DFT results

| Formula | Space group | System | Theory | Remark | Result | experiment |
|---|---|---|---|---|---|---|
| Lu2TeS | R3m, rhombohedral | - | PET-MAD-S 1.6 (machine-learned potential) | without LO-TO splitting | highest optical phonon frequency at Γ 293 cm-1 | - |
| wurtzite ZnO | P63mc | +1% uniaxial strain along [11-20] | HISS | - | theoretical electronic band gap 3.46 eV | unstrained ZnO (wurtzite, P63mc): band gap = 3.37 eV (bulk) |
| YAlO3 | Imma | - | DFT-PBEsol | - | lowest zone-centre optic mode frequency (negative when imaginary) 116.6 cm-1; average ε∞ 4.266; n∞ (orientational average) 2.065 | YAlO3 (Pnma): refractive index = 1.95 (single crystal, at 370 nm, Ce-activated); YAlO3 (orthorhombic distorted perovskite (Pbnm), Pnma): electronic permittivity = 3.7 (single crystal, along c, 300 K, spectroscopic ellipsometry) |
| Zr2AgGa | Pmm2, orthorhombic | - | DFT-r2SCAN | - | enthalpy of formation -0.30 eV atom⁻¹ | - |
| BaCdAg2Zn | F222, orthorhombic | - | DFT-PBEsol | doubtful: it relaxed to a cell whose proportions differ from the given one's by over 8% | DOS within ~0.2 eV of EF 0.472 states/eV per atom; Hill-averaged shear modulus GH 10.85 GPa; Young's modulus E in the Hill approximation 30.39 GPa; elastic modulus C11 62.47 GPa; elastic modulus C12 37.82 GPa; elastic modulus C13 50.43 GPa | - |
| BaIn2O4 | Fd-3m | at 3 GPa | DSH | - | theoretical electronic band gap 4.41 eV | BaIn2O4 (monoclinic, P21/c) at ambient pressure: band gap = 2.8 eV (powder, diffuse reflectance) |
| BaY3Al8 | P3m1, trigonal | - | HISS+SOC | - | DOS within ~0.4 eV of EF 0.435 states/eV per atom | - |
| CdZn3O4 | Amm2 | - | DFT-r2SCAN | - | me* 0.16 m0 | - |
| Pt3Al | Pm-3m, cubic | +1.6% biaxial strain in the (110) plane, other dimensions held | HISS+SOC | - | lowest zone-centre optic mode frequency (negative when imaginary) 103.8 cm-1 | - |
| PbTiTeO6 | P312 | - | SevenNet-0 (machine-learned potential) | - | bulk modulus B 84 GPa | - |
| C15 NbCo2 | Fd-3m, cubic | +3% biaxial strain in the (001) plane, other dimensions held | MACE-MPA-0 (machine-learned potential) | without LO-TO splitting | highest optical phonon frequency at Γ 266 cm-1 | - |
| MgCu2SiS3Se | Cm, monoclinic | - | PBEsol+U | - | me* 0.24 m0 | - |